Calculated properties

GeSi7C7Sn (P3m1); LDA; density of states within about 0.4 eV of the Fermi level 0.139 states/eV per atom
TiTa2Nb3N6 (P3m1), +1.6% biaxial strain in the (0001) plane, other dimensions held; LAK; density of states within about 0.4 eV of the Fermi level 0.285 states/eV per atom
In3B5N8 (P3m1); r2SCAN; density of states within about 0.4 eV of the Fermi level 0.239 states/eV per atom
monoclinic Nb2TiVS8 (Cm, No. 8); PBEsol; density of states within about 0.4 eV of the Fermi level 0.468 states/eV per atom; spin polarisation near the Fermi level 15.19 %; largest spin moment on one atom 0.669 μB
tetragonal KEuHfNbO6 (P4/nmm, No. 129); r2SCAN; density of states within about 0.4 eV of the Fermi level 0.252 states/eV per atom; spin polarisation near the Fermi level 77.75 %; largest spin moment on one atom 6.736 μB
trigonal ReSTe (P3m1, No. 156); PBE+D3(BJ); density of states within about 0.4 eV of the Fermi level 0.708 states/eV per atom
orthorhombic Co3Ni2Si10 (Immm, No. 71), +2% biaxial strain parallel to (001); r2SCAN; density of states within about 0.4 eV of the Fermi level 0.210 states/eV per atom; energy relative to the unstrained cell 10.29 meV/atom; mean in-plane stress, positive in tension 6.457 GPa
trigonal Sr3Nb2ZrO9 (P-3m1, No. 164); WC; density of states within about 0.4 eV of the Fermi level 0.220 states/eV per atom
W3CrO12 (Pmmm); PBEsol; density of states within about 0.4 eV of the Fermi level 0.370 states/eV per atom
rhombohedral MgTi4O8 (R-3m, No. 166), +0.5% biaxial strain parallel to (0001); LDA; density of states within about 0.4 eV of the Fermi level 0.335 states/eV per atom; energy relative to the unstrained cell 0.538 meV/atom; mean in-plane stress, positive in tension 1.723 GPa
monoclinic PdCrO2 (C2/m, No. 12); WC; density of states within about 0.4 eV of the Fermi level 0.339 states/eV per atom; largest spin moment on one atom 2.414 μB; vs experiment: PdCrO2 (R-3m): ordered moment = 2.2 μB (for Cr, at 2 K, by neutron diffraction, on a single crystal)
trigonal InBNAs (P3m1, No. 156); rev-vdW-DF2 (remark: doubtful: the cell's symmetry or starting geometry may have kept it from a lower structure); density of states within about 0.4 eV of the Fermi level 0.253 states/eV per atom